First-principles data

crystal & space group & theory & remark & formation energy [eV per atom] & lab value \\
\hline
Mn9PtNi2 & P4/mmm & PBEsol & not the ground state; doubtful & 0.0 & - \\
PbSn4S5 & I4/mmm & PET-OMat-S (machine-learned potential) & - & -0.4 & - \\
ScInAl2N4 & P2/m & PBE & - & -0.9 & - \\
GaInN₂ & No. 166 & SevenNet-l3i5 (machine-learned potential) & - & 0.2 & - \\
K₂SrC₂O₆ & No. 166 & MACE-MPA-0 (machine-learned potential) & - & -2.2 & - \\
K₆NI₃ & No. 225 & PBEsol & - & -0.8 & - \\
CsOs2S6 & Fd-3m & PET-OMat-S (machine-learned potential) & - & -0.2 & - \\
HfZrTiN₃ & No. 44 & PBEsol & - & -1.9 & - \\
Li2VNbO6 & P4/m & PBEsol & - & -2.4 & - \\
HfTaSi₂ & No. 123 & rSCAN & doubtful: it includes the strain energy of another functional's geometry & -0.3 & - \\
ZrHf₂C₂N & No. 156 & PBEsol & - & -1.4 & - \\
Ba₂TiTaO₆ & No. 123 & r²SCAN & doubtful: it includes the strain energy of another functional's geometry & -3.3 & - \\
RuCo₄Si₁₀ & No. 139 & PBE & - & -0.4 & - \\
Ga₃AlAs₄ & No. 115 & PBE & - & -0.4 & - \\
NaAlHf₂O₆ & No. 123 & r²SCAN & - & -2.7 & - \\
zinc-blende tungsten mononitride & - & PBEsol & - & 0.1 & WN (phase not stated): formation enthalpy = -24 kJ/mol \\
GeSi2C3 & P3m1 & r²SCAN & doubtful: it includes the strain energy of another functional's geometry & 0.5 & - \\
Au₄NCl & No. 119 & LDA & - & 0.5 & - \\
ReMoS₄ & No. 187 & PET-OMAD-S (machine-learned potential) & doubtful: it includes the strain energy of another functional's geometry & -0.7 & - \\
B2 ScPt & - & r²SCAN & - & -1.3 & formation enthalpy = -209.6 kJ/mol \\
MnCr₂Te₄ & No. 12 & MACE-MPA-0 (machine-learned potential) & - & -0.2 & - \\
CrZrCN & No. 160 & PBE & not the ground state; doubtful: it includes the strain energy of another functional's geometry & -0.7 & - \\
InGa2P3 & P63mc & SevenNet-l3i5+D3(BJ) (machine-learned potential) & - & -0.3 & - \\
FeV₂NbO₈ & No. 12 & PBE & not the ground state & -2.2 & - \\
CdSbTe₃ & No. 12 & optB88-vdW & - & 0.0 & - \\
LiInPCl & P-6m2 & PBE & - & -0.4 & - \\
WMo₃Te₈ & No. 44 & rev-vdW-DF2 & - & -0.2 & - \\
Al3As2PO12 & C2 & PW91 & doubtful: it includes the strain energy of another functional's geometry & -2.2 & - \\
NbMoS₃ & No. 11 & PBE & - & -0.9 & - \\
IrCoSi₂ & No. 26 & PET-OMat-S (machine-learned potential) & - & -0.6 & - \\
η2-AlCu & No. 12 & PBE & - & -0.2 & formation enthalpy = -39.9 kJ/mol, or -0.207 eV/atom (η2) \\
MgCdTe2 & P-4m2 & PBEsol & - & -0.6 & - \\